Computed values

## Sr$_5$Se$_4$Te in I4/m
vdW-DF3-opt2 results
calculated largest E$_g$ near the Fermi energy: 2.109 eV
calculated HOMO-LUMO gap: 2.109 eV

## wolframite-type ScNbO$_4$ in P2/c, point defect Ga$_{\mathrm{Nb}}$, site fraction 1/4
HSE06 results
calculated largest E$_g$ near the Fermi energy: 2.727 eV
calculated HOMO-LUMO gap: 1.794 eV
net spin magnetization integrated over the cell: 2 Bohr magnetons
largest single-site spin moment (m$_{max}$): 0.720 Bohr magnetons
experiment: ScNbO4 (P2/c): optical gap = 4.8 eV (from a fit with excitons, not a Tauc plot, at room temperature, by diffuse reflectance, on a powder)

## Zn2SeTe in P3m1
PBEsol results
calculated largest E$_g$ near the Fermi energy: 0.463 eV
calculated HOMO-LUMO gap: 0.463 eV
experiment: ZnSe0.5Te0.5 (alloy, F-43m): band gap = 2.12 eV

## K$_3$Ta$_2$BiO$_9$ in P$\bar{3}$m1, point defect Hf$_{\mathrm{Ta}}$, site fraction 1/4
LDA results
calculated largest E$_g$ near the Fermi energy: 1.359 eV
calculated HOMO-LUMO gap: 0.000 eV

## K$_2$LiSb in Cmcm, point defect Zn$_{\mathrm{Li}}$, site fraction 1/8
HISS results
calculated largest E$_g$ near the Fermi energy: 1.451 eV
calculated HOMO-LUMO gap: 0.000 eV

## Ga3Al3PAs5 in P1, neutral Ga-on-Al antisite (site 2 of 3), 24-atom cell
HSE12s results
calculated largest E$_g$ near the Fermi energy: 2.024 eV
calculated HOMO-LUMO gap: 2.024 eV

## Cd$_2$SSe in R3m, neutral point defect Se$_{\mathrm{S}}$ (site 1 of 4), 48-atom supercell
PBEsol results
calculated largest E$_g$ near the Fermi energy: 0.540 eV
calculated HOMO-LUMO gap: 0.540 eV

## RbSbS$_2$ in P$\bar{1}$
EV93 results
calculated largest E$_g$ near the Fermi energy: 2.328 eV
calculated HOMO-LUMO gap: 2.328 eV

## FeGa$_3$ in P4$_2$/mnm
SCAN results
calculated largest E$_g$ near the Fermi energy: 0.665 eV
calculated HOMO-LUMO gap: 0.665 eV

## AlPS$_4$ in C2/m, neutral point defect P$_{\mathrm{i}}$, 48-atom supercell
HSE06+D3(BJ) results
calculated largest E$_g$ near the Fermi energy: 1.396 eV
calculated HOMO-LUMO gap: 1.396 eV
net spin magnetization integrated over the cell: 1 Bohr magnetons

## BaAu$_2$SiS$_3$Se in P1, point defect P$_{\mathrm{S}}$ (site 3 of 3), P doping level: 8.33%
HSE06 results
calculated largest E$_g$ near the Fermi energy: 1.540 eV
calculated HOMO-LUMO gap: 0.000 eV

## Pt$_2$CuS$_4$ in P$\bar{1}$
r2SCAN results
calculated largest E$_g$ near the Fermi energy: 0.254 eV
calculated HOMO-LUMO gap: 0.254 eV